β-Sn3N4 (space group P63/m) | PBE+D3(BJ) (remark: doubtful: it includes the strain energy of another functional's geometry) | formation energy from the elements: 0.22 eV/atom
scandium aluminum nitride (Sc6AlN7) (space group C2/m, #12) | SevenNet-0 (machine-learned potential) (remark: without LO-TO splitting) | maximum zone-center phonon frequency (no LO-TO splitting): 669 cm^-1
tantalum sulfide (TaS2), 2D form | GGA-PBE | density of states N(E) averaged over approximately E_F ± 0.2 eV: 0.734 states/eV per atom
Fe-In compound Fe3In2 (space group R-3m, #166) | GGA-PBEsol | magnetization M: 1.17 Bohr magnetons per atom
Sn2SSe (space group R-3m, #166) | vdW-DF-cx | shear modulus (VRH average): 31.22 GPa | E_VRH: 78.59 GPa | c11: 95.37 GPa | c12: 26.85 GPa | c13: 41.93 GPa | c33: 76.78 GPa
tantalum manganese boride (TaMnB4) (space group Pmmm, #47) | LDA (VWN) | density of states N(E) averaged over approximately E_F ± 0.4 eV: 0.411 states/eV per atom | maximum site-projected spin moment: 1.842 Bohr magnetons
2H-SiC, input structure: wurtzite (B4) | GGA-PBE | relative total energy (P3m1 phase taken as zero): 3.24 meV atom⁻¹
In2PAs (space group P3m1, #156), same cell size and shape as In2PSb | SCAN | calculated bandgap: 0.00 eV
Cu-Al compound CuAl (space group P-6m2, #187) | GGA-PBEsol | density of states N(E) averaged over approximately E_F ± 0.2 eV: 0.245 states/eV per atom | average electron speed at the Fermi level: 8.507 10⁵ m/s
scandium gallium oxide (ScGaO3) (space group Pm-3m, #221) | GGA-PBEsol | Poisson's ratio ν_H in the Hill approximation: 0.295 | isotropic aggregate V_P: 7.972 km s⁻¹ | transverse wave speed c_T in a polycrystalline solid: 4.299 km s⁻¹ | θ_D from the mean sound velocity: 652.8 K
InAlPAs (space group R3m, #160), -1.5% (0001) biaxial strain, out-of-plane dimension fixed | AM05 | hole effective mass m_h* harmonically averaged over directions: 0.170 mₑ
cubic BAs (space group F-43m, #216), -1.6% (001) biaxial strain | PET-OMat-S (machine-learned potential) | average volume per atom: 13.6 Å³/atom; vs lab value: unstrained BAs (F-43m): volume = 13.63 Å³/atom (diffraction)
hcp Cu, +0.75% (10-10) biaxial strain | SevenNet-l3i5 (machine-learned potential) | energy relative to the unstrained structure: 0.789 meV atom⁻¹ | average in-plane stress (tensile positive): 1.419 GPa
Hf3SiO8 (space group C2/m, #12) | GGA-PBE | mean distance d_avg of the 6 nearest atoms from the Hf site: 2.088 angstrom
Te (space group Pm-3m, #221) | PBE+D3(BJ) | compression modulus: 57 GPa; vs lab value: Te (P3121): bulk modulus = 23 GPa (298 K, isothermal)
CdZnSe2 (space group P-4m2), +3% biaxial strain in the (001) plane, other dimensions held | GGA-PBEsol | electron effective mass: 0.06 mₑ
lutetium scandium oxide (LuScO3) (space group P3m1, #156) | GGA-PBE | length of lattice vector a: 3.484 angstrom | lattice parameter c: 5.715 angstrom | theoretical density: 7.404 g/cm3 | average nearest-neighbor distance ⟨d_NN⟩: 2.159 angstrom
indium gallium phosphide (InGa5P6) (space group P3m1, #156) | GGA-PBEsol | compression modulus: 81 GPa
Ca2AuN (space group Fm-3m), at 5 GPa | AM05 (remark: doubtful: the gap is so narrow that the bands may be inverted) | electron effective mass: 0.13 mₑ
magnesium zinc oxide (Mg3ZnO4) (space group Pm-3m, #221), +1% axial strain in the [110] direction | PBE+D3 | energy relative to the unstrained structure: 0.822 meV atom⁻¹ | σ_uniaxial (tensile > 0): 2.641 GPa
La-Pd-Ir-Ga compound La2Pd3IrGa4 (space group P4mm, #99) | PET-MAD-S 1.6 (machine-learned potential) | formation energy from the elements: -0.88 eV/atom
Ba3BPO3 (space group P6_3/mmc, #194), +1% (0001) biaxial strain | GGA-PBEsol | strain along the (0001) plane normal: -0.826 %
anti-La2O3-type Mg3Sb2 | GGA-PBEsol (remark: doubtful: the gap is so narrow that the bands may be crossed or inverted) | calculated bandgap: 0.11 eV; vs lab value: band gap = 0.82 eV (0 K)
cubic CdF2, -3.6% (001) biaxial strain | r2SCAN+D4 | total (electronic + ionic) dielectric constant: 6.9; vs lab value: unstrained CdF2 (fluorite, Fm-3m): static permittivity = 8.49 (298 K)
InVS2Se2 (space group Cm, #8), +2.25% strain along [001], no Poisson relaxation | LDA | density of states N(E) averaged over approximately E_F ± 0.2 eV: 0.328 states/eV per atom | electron spin polarization in an energy window around E_F: 55.43 % | maximum site-projected spin moment: 2.023 Bohr magnetons
Ru2PtNiSi8 (space group R3m) | SevenNet-l3i5 (machine-learned potential) | shear modulus (VRH average): 18.53 GPa | E_VRH: 53.50 GPa | c11: 166.7 GPa | c12: 136.5 GPa | c13: 154.8 GPa | c33: 241.3 GPa
strontium titanium manganese oxide (Sr2TiMnO6) (space group P4/mmm, #123) | AM05 (remark: not the ground state) | magnetization M: 0.30 Bohr magnetons per atom
TiTaGe2Si2 (space group C2) | SevenNet-l3i5 (machine-learned potential) | formation energy from the elements: -0.43 eV/atom
Cd3MgS2Se2 (space group Cmm2) | r²SCAN | electron effective mass: 0.17 mₑ
barium iron molybdenum selenide (Ba2FeMoSe6) (space group I4/m, #87) | r2SCAN+rVV10 | magnetization M: 0.55 Bohr magnetons per atom
LaRhGe3 (space group I4mm) | GGA-PBEsol | length of lattice vector a: 4.399 angstrom | lattice parameter c: 10.02 angstrom | theoretical density: 7.875 g/cm3 | average nearest-neighbor distance ⟨d_NN⟩: 2.570 angstrom; vs lab value: a = 4.423 Å (single crystal, 300 K, single-crystal X-ray diffraction)
cubic CsMnF3 (space group Pm-3m, #221) | r²SCAN (remark: not the ground state) | average volume per atom: 16.2 Å³/atom